Simulation summary

ferroelectric TaLiO3 (+2% [11-20] uniaxial strain) was studied in PET-MAD-S 1.6 (machine-learned potential), where its volume equals 10.6 Å³/atom. As measured, unstrained TaLiO3 (R3c) has a volume of 10.57 Å³/atom (293 K, diffraction).
Within GGA-PBE, Al2Ga2Sr (Imm2, #44) is found to have a lattice constant a of 4.438 Å, a lattice constant b of 4.496 Å, a lattice constant c of 11.00 Å, a density of 4.251 g/cm³ and a mean distance to the nearest neighbour of 2.768 Å.
Pb2TiBeCd (P4/nmm, #129) was studied in GGA-PBE, where its volume equals 24.4 Å³/atom.
Within PET-MAD-S 1.6 (machine-learned potential), CdZn3S3Se (Amm2, #38) is found to have a volume of 21.7 Å³/atom.
Ga2SeS (P-6m2, #187) was studied in GW (G0W0 from PBE), where its calculated band gap equals 2.05 eV.
NbTa3C4 (C2/m, #12) was studied in PET-OMat-S (machine-learned potential), where its volume equals 11.3 Å³/atom.
TaN (P63/mmc) was studied in r²SCAN, where its calculated band gap equals 0.00 eV. In the lab, TaN (ε, hexagonal, P-62m) shows a band gap of 0 eV (a metal, no gap).
full-Heusler AlTaFe2 (Fm-3m) was studied in GGA-PBEsol, where its shear modulus (Hill average) equals 148.7 GPa, its Young's modulus (Hill average) equals 369.8 GPa, its elastic constant C11 equals 441.0 GPa, its elastic constant C12 equals 140.0 GPa and its elastic constant C44 equals 147.5 GPa.